DFT results

SnPtS4 in P2/m, +1% biaxial strain in the (001) plane
functional: GW (G₀W₀@PBE)
computed minimum direct band gap: 1.884 eV

ZnTe, (111)-plane biaxial strain: +1%
functional: DFT-LDA
computed minimum direct band gap: 1.201 eV
experimental value: unstrained ZnTe (F-43m): band gap = 2.2 eV (approximate)

Y2O3 in R-3c, rhombohedral, at 2 GPa
functional: HSE06@PBE
computed minimum direct band gap: 6.315 eV
experimental value: Y2O3 (Ia-3) at ambient pressure: band gap = 5.6 eV (approximate value)

YAgO2 in P63/mmc, hexagonal
functional: PW91
computed minimum direct band gap: 2.732 eV

InNbO4 in C2/m
functional: SCAN
computed minimum direct band gap: 4.326 eV

AlN in F-43m
functional: HSE06 hybrid DFT
computed minimum direct band gap: 5.566 eV
experimental value: AlN (F-43m): smallest direct gap = 5.93 eV (film, spectroscopic ellipsometry)

In6MoO12 in R-3, rhombohedral
functional: HSEsol
computed minimum direct band gap: 3.672 eV

rock-salt NaBr in Fm-3m, cubic, (001)-plane biaxial strain: -1.2%
functional: GW (G₀W₀@LDA)
computed minimum direct band gap: 6.520 eV
experimental value: unstrained NaBr (Fm-3m): band gap = 7.1 eV